Calculated properties

- orthorhombic Cu1 Ge3 La3 [Imm2], biaxial ε∥ = -2%, (001) plane: HISS calculated bandgap 0.00 eV
- monoclinic Al1 In3 P3 Sb1 [Pm], -1.2% [100] uniaxial strain: r²SCAN+SOC calculated bandgap 0.65 eV
- rhombohedral Ga1 In3 Sb4 [R-3m]: AM05 calculated bandgap 0.00 eV
- TaPtCoAl [P4mm]: PBEsol+DMFT calculated bandgap 0.00 eV
- β-MoSi2 [P6222], [1-100], [0001] shear strain component = +3.6%: MN12-L (remark: doubtful: the gap is so narrow that the bands may be crossed or inverted) calculated bandgap 0.14 eV
- trigonal Hf2 S6 Sn1 [P-3m1], at a pressure of 1 GPa: rVV10 calculated bandgap 0.81 eV
- cubic Al1 F6 Y1 [Fm-3m]: DFT (PBEsol) calculated bandgap 7.43 eV
- Mg4SSe3 [Cm]: r²SCAN+rVV10 calculated bandgap 3.37 eV
- tetragonal K1 Na1 O4 Se1 [I-4]: DFT (PBEsol) calculated bandgap 3.87 eV
- tetragonal AgO: hybrid DFT (HSE06) calculated bandgap 0.91 eV; vs lab value: AgO (P21/c): band gap 1.1 eV (upper end of a quoted experimental range)
- tetragonal N4 Si1 Sn1 Zn2 [I-4], biaxial ε∥ = -2%, (001) plane: DD-RSH-CAM calculated bandgap 3.38 eV
- cubic Ge1 Rh1 V1 [F-43m]: DFT (r2SCAN) calculated bandgap 0.63 eV
- tetragonal C2 Ta3 [P4/mbm]: DFT (PBEsol) calculated bandgap 0.00 eV
- Ca2PtH4 [I4/mmm]: DFT (LDA) calculated bandgap 0.23 eV
- Pb2HgSSe2 [P3m1]: DFT (r2SCAN) calculated bandgap 0.83 eV
- triclinic Cl1 I3 Rb1 S1 Ta1 [P1]: DD-RSH-CAM calculated bandgap 2.85 eV
- SrGa4S7 [C2/c]: RS-DDH calculated bandgap 3.39 eV
- SrCa3Li2 [P4mm]: hybrid DFT (HSE06) calculated bandgap 0.00 eV
- cubic Au3 Na1 Te4 Zr1 [P-43m]: hybrid DFT (HSE06) calculated bandgap 1.35 eV
- MoCr7 [I4/mmm], +2% biaxial strain in the (001) plane, other dimensions held: SCAN+rVV10 calculated bandgap 0.00 eV
- rhombohedral Al1 Lu1 O3 [R-3c]: hybrid DFT (HSE06) calculated bandgap 6.97 eV
- Y3LuCo4 [Cm], at 5 GPa: HSEsol (remark: doubtful: it relaxed to a cell whose proportions differ from the given one's by over 8%) calculated bandgap 0.00 eV
- tetragonal Al1 Cu2 In1 S4 [I-42m], -1.5% [001] uniaxial strain: hybrid DFT (HSE06) calculated bandgap 1.77 eV
- PdNiGe [P4/nmm], -1% uniaxial strain along [001]: hybrid DFT (HSE06) calculated bandgap 0.00 eV